Simulation summary

* VSnS$_{4}$ (space group P2/m, No. 10), (100) in-plane biaxial strain of -1.5%: PBE+D3(BJ) cell parameter a 5.499 Å, unit-cell edge length b 3.395 Å, cell parameter along the c axis 6.173 Å, ρ 4.293 g/cm^3, average nearest-neighbor distance ⟨d$_{NN}$⟩ 2.403 Å, shortest center-to-vertex distance in the V coordination polyhedron 2.368 Å
* SnC$_{5}$Si$_{2}$ (space group P3m1, No. 156): DFT-PBE N(E) within ~0.2 eV of E$_{F}$ 0.117 states/eV per atom
* GaYN2 (space group P3m1): DFT-PBE CBM effective mass 0.13 m_e
* Hg$_{4}$Cr$_{2}$As$_{3}$I$_{3}$ (space group Pm, No. 6), (100) in-plane biaxial strain of +1.5%: PET-OMat-S (machine-learned potential) mean atomic volume 33.7 Å³ per atom
* LuInTa2O8 (space group P2), +1.5% biaxial strain in the (001) plane: DFT-PBEsol CBM effective mass 2.02 m_e
* InMnH$_{3}$ (space group R3m, No. 160): HSEsol total magnetic moment per atom 0.19 μB/atom
* K6HgTe4 (space group P63mc): PET-MAD-S 1.6 (machine-learned potential) K$_{0}$ 15 GPa
* Sc$_{3}$TaO$_{7}$ (space group Cmmm, No. 65): DFT-PBEsol (remark: doubtful: it includes the strain energy of another functional's geometry) ΔH$_{f}$ -3.29 eV/atom
* Ni$_{2}$Ag$_{3}$Cu$_{11}$ (space group P3m1, No. 156): PET-OMat-S (machine-learned potential) mean atomic volume 12.9 Å³ per atom
* CoPt$_{2}$Cu (space group Pmmm, No. 47): DFT (LDA) total magnetic moment per atom 0.65 μB/atom
* Mg$_{4}$ZnS$_{5}$ (space group C2/m, No. 12): MACE-MPA-0 (machine-learned potential) ΔH$_{f}$ -1.24 eV/atom
* NiCu$_{3}$ (space group Cmmm, No. 65): DFT-PBE N(E) within ~0.2 eV of E$_{F}$ 0.528 states/eV per atom, average electron speed at the Fermi level 4.766 10⁵ m/s
* WMoTe4 (space group P-6m2): optB88-vdW CBM effective mass 0.90 m_e
* AgNO$_{2}$ (space group Imm2, No. 44): PBEsol+D3(BJ) (remark: doubtful: it includes the strain energy of another functional's geometry) ΔH$_{f}$ -0.14 eV/atom; vs observed: formation enthalpy = -45.2 kJ/mol (at 298 K)
* Sn$_{2}$S$_{2}$SeTe, two-dimensional (2D) nanosheet: DFT-PBEsol (remark: doubtful) work function Φ 4.91 eV
* Ba$_{3}$TaTi$_{2}$O$_{9}$ (space group P4/mmm, No. 123): MACE-MPA-0 (machine-learned potential) lowest zone-center optical phonon frequency (negative if imaginary) -71.21 cm-1
* Na$_{14}$MnNiO$_{9}$ (space group P3, No. 143): PBE+U mean atomic volume 14.6 Å³ per atom
* AgCoSiO$_{4}$ (space group C222$_{1}$, No. 20): DFT (r2SCAN) total magnetic moment per atom 0.00 μB/atom
* HfV$_{3}$N$_{4}$ (space group R$\bar{3}$m, No. 166): GFN1-xTB (tight binding) (remark: doubtful: it relaxed to a cell whose proportions differ from the given one's by over 8%) lowest zone-center optical phonon frequency (negative if imaginary) 84.70 cm-1
* Mn6CuAl (space group P4/mmm), on the lattice of Ni6CuAl: DFT-PBE (remark: doubtful) N(E) within ~0.2 eV of E$_{F}$ 1.114 states/eV per atom, spin polarization near the Fermi level 37.95 %, maximum spin magnetic moment on a single atom 1.653 μ_B
* In$_{8}$Te$_{4}$Se$_{3}$S (space group P3m1, No. 156): PET-OMat-S+D3(BJ) (machine-learned potential) ΔH$_{f}$ -0.38 eV/atom
* diamond cubic Si: DFT (r2SCAN) mean atomic volume 20.1 Å³ per atom; vs observed: volume = 20.02 Å³/atom (298 K, diffraction)
* CuZrN2 (space group R-3m): MACE-MPA-0 (machine-learned potential) mean atomic volume 11.0 Å³ per atom
* YSi$_{2}$NbO$_{8}$ (space group I$\bar{4}$, No. 82), (001) in-plane biaxial strain of -1.2%: DFT-PBE calculated lowest direct bandgap 2.836 eV